First-principles data

formula; symmetry; case; lab value; theory; remark; result
Ga4C2SSe; I-4, No. 82; at the lattice parameters of Al4C2SSe; -; GGA-PBEsol; -; "harmonic average of the effective mass of holes over crystal directions 0.294 m0; GH 62.08 GPa; Hill Young's modulus EH 162.2 GPa; C11 197.6 GPa; C12 107.1 GPa"
KCaSn2O6; Cmmm, No. 65; at the lattice parameters of KCaNb2O6; -; r²SCAN; -; D(E) averaged from about 0.2 eV below to about 0.2 eV above EF 0.642 states/eV per atom
Y2Co4Si3P; P4mm, No. 99; opposite spins on successive (101) layers; -; SOGGA; -; mean atomic volume 14 Å³/atom
Cr4Al3; I4/mmm, No. 139; (001)-plane biaxial strain: -1.6%; -; GGA-PBEsol; -; "D(E) averaged from about 0.2 eV below to about 0.2 eV above EF 0.549 states/eV per atom; spin polarization P close to the Fermi level -12.24 %; max. atomic spin moment ms 0.726 Bohr magnetons; energy relative to the unstrained structure 6.661 meV atom⁻¹; average in-plane stress (tensile positive) -5.083 GPa"
MgCdZn2S4; R3m, No. 160; (0001)-plane biaxial strain: -0.75%; -; r²SCAN; -; perpendicular strain ε⊥ along the (0001) normal 0.565 %
MgZr2Pt9; P4/mmm, No. 123; (110)-plane biaxial strain: +2%; -; HSEsol; -; "D(E) averaged from about 0.4 eV below to about 0.4 eV above EF 0.430 states/eV per atom; energy relative to the unstrained structure 16.55 meV atom⁻¹; average in-plane stress (tensile positive) 8.308 GPa"
La4AsTe3; Cmmm; -; -; HSE; without LO-TO splitting; highest Γ-point phonon frequency 175 cm-1
CH8N4O4S; P-1, No. 2; under an applied pressure of 2 GPa; -; r2SCAN+D3(BJ); -; "cell parameter a 5.846 angstrom; unit-cell edge length b 7.236 angstrom; lattice parameter c 7.416 angstrom; calculated density 2.033 g/cm³; ⟨dNN⟩ 1.171 angstrom; shortest bond length from H to its first coordination sphere 1.011 angstrom"
Zn3Hg2SeTe4; R3m, No. 160; -; -; r²SCAN; -; mean atomic volume 30 Å³/atom
AgPdNiGa; Pmmm, No. 47; -; -; HSE; doubtful: it includes the strain energy of another functional's geometry; ΔEf -0.3 eV/atom
SrNi2Ga2; Fddd, No. 70; -; -; HSE; -; mean atomic volume 19 Å³/atom
W2CoIr; Pmma, No. 51; (010)-plane biaxial strain: -2.25%; -; GGA-PBEsol; -; "D(E) averaged from about 0.4 eV below to about 0.4 eV above EF 0.750 states/eV per atom; energy relative to the unstrained structure 29.78 meV atom⁻¹; average in-plane stress (tensile positive) -15.38 GPa"
μ-Ta7Co6; -; (0001)-plane biaxial strain: +1%; -; r²SCAN; -; "cell parameter a 4.984 angstrom; lattice parameter c 25.84 angstrom; calculated density 14.52 g/cm³; ⟨dNN⟩ 2.546 angstrom; shortest bond length from Co to its first coordination sphere 2.433 angstrom; longest Co bond length in the first coordination shell 3.031 angstrom"
TiNi2Pt; P4/mmm, No. 123; -; -; SevenNet-0 (machine-learned potential); -; "GH 54.31 GPa; Hill Young's modulus EH 147.9 GPa; C11 246.1 GPa; C12 163.4 GPa; C13 143.6 GPa; C33 223.0 GPa"
Cr2Rh3Cu; P4/mmm, No. 123; -; -; SevenNet-0 (machine-learned potential); -; mean atomic volume 13 Å³/atom
Cs3SF; Pm-3m; -; -; WC; -; incompressibility 20 GPa
Ta5WMn4; P4/mmm, No. 123; under an applied pressure of 3 GPa; -; r2SCAN+rVV10; -; mean atomic volume 14 Å³/atom
Ag2Zn3Al3; R32, No. 155; -; -; OFR2; doubtful; D(E) averaged from about 0.2 eV below to about 0.2 eV above EF 0.176 states/eV per atom
C2F6Se; P21/m, No. 11; under an applied pressure of 3 GPa; -; G0W0+BSE; -; "binding energy Eb of the lowest-energy direct exciton 3.024 eV; BSE refractive index at 589 nm 1.616"
NbCo4Ti5; P4/mmm, No. 123; -; -; PBEsol+DMFT; -; "maximum long-time d-shell magnetic moment in the paramagnetic phase 0.455 Bohr magnetons; largest instantaneous d-electron local moment 1.754 Bohr magnetons; quasiparticle mass enhancement 1/Z 1.514"
PtNi7Si8; Cm, No. 8; -; -; GGA-PBEsol; -; D(E) averaged from about 0.4 eV below to about 0.4 eV above EF 0.282 states/eV per atom
SeO2; P212121; +1.2% shear strain between [100] and [001]; -; r2SCAN+D3(BJ); doubtful; harmonic average of the effective mass of holes over crystal directions 4.866 m0
Ta3NbFe4Co4Ga4; P-43m; at 2 GPa; -; r²SCAN; -; "D(E) averaged from about 0.4 eV below to about 0.4 eV above EF 0.481 states/eV per atom; spin polarization P close to the Fermi level 70.93 %; max. atomic spin moment ms 0.713 Bohr magnetons"
RbKCu4Cl4I2; Pm, No. 6; (100)-plane biaxial strain: +4.5%; -; r²SCAN; -; me* 0.40 m0
VSn; P6/mmm, No. 191; (10-10)-plane biaxial strain: -2%; -; r²SCAN; -; "D(E) averaged from about 0.2 eV below to about 0.2 eV above EF 0.726 states/eV per atom; energy relative to the unstrained structure 12.64 meV atom⁻¹; average in-plane stress (tensile positive) -5.212 GPa"
Mn2Fe5Ni3; P2/m, No. 10; -; -; r²SCAN; -; "D(E) averaged from about 0.2 eV below to about 0.2 eV above EF 0.684 states/eV per atom; spin polarization P close to the Fermi level -30.36 %; max. atomic spin moment ms 2.928 Bohr magnetons"
PdInF6; P-1; -; -; SevenNet-0 (machine-learned potential); -; mean atomic volume 14 Å³/atom
CO2-III; Cmce; at 6 GPa; -; r2SCAN+D3(BJ); -; me* 1.15 m0
CuGe2SeTe2; Imm2, No. 44; -; -; DFT-LDA; -; D(E) averaged from about 0.2 eV below to about 0.2 eV above EF 0.479 states/eV per atom
SrHgGeSe4; Ama2; -; band gap 2.42 eV (powder); HLE16; -; computed E_gap 1.9 eV
ZrMoVN3; Imm2, No. 44; -; -; r²SCAN; doubtful: it includes the strain energy of another functional's geometry; ΔEf -0.9 eV/atom
Ta2Pt2SiGe; Pm, No. 6; -; -; GGA-PBEsol; -; mean atomic volume 16 Å³/atom